Calculated properties

r2SCAN+SOC gives substitutional Al on the Sn site (AlSn) (next to 6 Ag and 6 Sn) in orthorhombic Sn3Ag7Au2 (Amm2) (1 in 9) an electronic density of states near the Fermi level (within about 0.4 eV) of 0.291 states/eV per atom. HSE06 gives substitutional Cl on the O site (ClO) (site 1 of 4) in orthorhombic RuW2HfO8 (Cmm2) (1 in 16) an electronic density of states near the Fermi level (within about 0.4 eV) of 0.211 states/eV per atom. rVV10 gives a neutral W-on-Se antisite defect (W_Se) (next to 2 Mo and 1 V) in orthorhombic VMo2WSe8 (Pmm2) (24-atom cell) an electronic density of states near the Fermi level (within about 0.4 eV) of 0.112 states/eV per atom. r²SCAN predicts that a neutral S-on-Te antisite defect (STe) (next to 2 Nb and 1 W) in a sheet of WNbS2Te2 (36-atom cell) has an electronic density of states near the Fermi level (within about 0.4 eV) of 0.475 states/eV per atom. SCAN gives LiBi (P4/mmm) an electronic density of states near the Fermi level (within about 0.4 eV) of 0.318 states/eV per atom. AM05 gives substitutional La on the Sr site (LaSr) in hexagonal Zn3Pt2Sr (P6/mmm) (1 in 6) an electronic density of states near the Fermi level (within about 0.4 eV) of 0.386 states/eV per atom. PBEsol predicts that tetragonal SnPd5Se (P4/mmm) has an electronic density of states near the Fermi level (within about 0.4 eV) of 0.570 states/eV per atom. r²SCAN predicts that orthorhombic NiPt3 (Pmmm) has an electronic density of states near the Fermi level (within about 0.4 eV) of 1.176 states/eV per atom, a spin polarization around the Fermi energy of -32.57 % and a maximum atom-resolved spin moment of 0.973 μ_B. PBEsol predicts that substitutional Cl on the C site (ClC) in tetragonal Nb8CN4 (P4/mmm) (1 in 4) has an electronic density of states near the Fermi level (within about 0.4 eV) of 0.602 states/eV per atom. HSEsol predicts that tetragonal PdLaMgSi2 (I-4m2) has an electronic density of states near the Fermi level (within about 0.4 eV) of 0.206 states/eV per atom. Measurements on Sn2Fe (I4/mcm) find an ordered moment of 1.7 μB (for Fe, at 5 K). HISS gives tetragonal Sn2Fe (I4/mcm) (remark: not the ground state) an electronic density of states near the Fermi level (within about 0.4 eV) of 0.319 states/eV per atom, a spin polarization around the Fermi energy of -1.55 % and a maximum atom-resolved spin moment of 2.914 μ_B. mBEEF gives a neutral Sn vacancy (next to 3 C and 1 Si) in Sn2Si7C (R3m) (40-atom cell) an electronic density of states near the Fermi level (within about 0.4 eV) of 0.162 states/eV per atom. r²SCAN predicts that Sc2Ni5Cu5 (Pmmm) has an electronic density of states near the Fermi level (within about 0.4 eV) of 0.691 states/eV per atom. HSE03 gives V2Ru (I4/mmm) an electronic density of states near the Fermi level (within about 0.4 eV) of 0.610 states/eV per atom. r²SCAN gives Ir substituting for Ge in Fe3Ge (Pm-3m) (1 in 8) an electronic density of states near the Fermi level (within about 0.4 eV) of 0.551 states/eV per atom, a spin polarization around the Fermi energy of -20.96 %, a cell spin magnetic moment of 62.83 μ_B and a maximum atom-resolved spin moment of 2.771 μ_B. HSE06 predicts that monoclinic InWO4 (P21/c) has an electronic density of states near the Fermi level (within about 0.4 eV) of 0.308 states/eV per atom. AM05 gives substitutional W on the Ta site (WTa) (site 1 of 2) in monoclinic Ta3ZrC4 (C2/m) (16.7% W) an electronic density of states near the Fermi level (within about 0.4 eV) of 0.321 states/eV per atom. PBEsol predicts that hexagonal LiBC (P-6m2) has an electronic density of states near the Fermi level (within about 0.4 eV) of 0.057 states/eV per atom, a Hill shear modulus of 122.5 GPa, a Hill Young's modulus EH of 291.4 GPa, a single-crystal elastic constant C11 of 649.8 GPa, a single-crystal elastic constant C12 of 101.1 GPa and a single-crystal elastic constant C13 of -8.69 GPa. PBEsol predicts that Zr5Ti5Ge6 (Amm2) has an electronic density of states near the Fermi level (within about 0.4 eV) of 0.634 states/eV per atom. HSE06 predicts that substitutional Pt on the Au site (PtAu) in orthorhombic SnAu2Ca5 (Fmmm) (1 in 8) has an electronic density of states near the Fermi level (within about 0.4 eV) of 0.473 states/eV per atom. r²SCAN gives cubic IrFe3 (Fm-3m) an electronic density of states near the Fermi level (within about 0.4 eV) of 0.443 states/eV per atom, a spin polarization around the Fermi energy of -27.53 % and a maximum atom-resolved spin moment of 3.074 μ_B. HSE06 predicts that a neutral interstitial He atom (He_i) in trigonal Sr3Si5 (P31m) (24-atom cell) has an electronic density of states near the Fermi level (within about 0.4 eV) of 0.236 states/eV per atom. r²SCAN predicts that a neutral O vacancy (site 4 of 4) in HfTiV2O8 (Imm2) (36-atom cell) has an electronic density of states near the Fermi level (within about 0.4 eV) of 0.210 states/eV per atom, a spin polarization around the Fermi energy of 99.99 %, a cell spin magnetic moment of 8 μ_B and a maximum atom-resolved spin moment of 1.267 μ_B. r²SCAN predicts that substitutional Ge on the vanadium site (Ge_V) in D022 Al3V (1 in 9) has an electronic density of states near the Fermi level (within about 0.4 eV) of 0.381 states/eV per atom. HISS predicts that Sb substituting for Se (site 1 of 4) in TaMoS2Se2 (P3m1) (1 in 12) has an electronic density of states near the Fermi level (within about 0.4 eV) of 0.409 states/eV per atom. HSE06 predicts that a neutral Y-on-Pd antisite (site 3 of 4) in YTi2Pd9 (P4/mmm) (24-atom cell) has an electronic density of states near the Fermi level (within about 0.4 eV) of 0.353 states/eV per atom. HISS predicts that rhombohedral TaZr3Se8 (R-3m) has an electronic density of states near the Fermi level (within about 0.4 eV) of 0.258 states/eV per atom. r²SCAN predicts that substitutional Si on the Ga site (SiGa) (8-fold site) in rhombohedral Ga3Co4Mg (R-3m) (1 in 12) has an electronic density of states near the Fermi level (within about 0.4 eV) of 0.368 states/eV per atom. r2SCAN+rVV10 gives tetragonal AlW6Ta (P4/mmm) an electronic density of states near the Fermi level (within about 0.4 eV) of 0.656 states/eV per atom. PBEsol predicts that a neutral Y-on-Pt antisite in YPt2Al3 (P-3m1) (54-atom cell) has an electronic density of states near the Fermi level (within about 0.4 eV) of 0.375 states/eV per atom. HSE12s predicts that Pd substituting for Ru (site 1 of 2) in Ru2CoNiAl4 (P4/mmm) (1 in 8) has an electronic density of states near the Fermi level (within about 0.4 eV) of 0.156 states/eV per atom. As measured, MoVO5 (P4/n) has an ordered moment of 0.41 μB (for V, 2 K, neutron powder diffraction). OFR2 gives tetragonal MoVO5 (P4/n) an electronic density of states near the Fermi level (within about 0.4 eV) of 0.153 states/eV per atom, a spin polarization around the Fermi energy of 29.20 % and a maximum atom-resolved spin moment of 0.750 μ_B.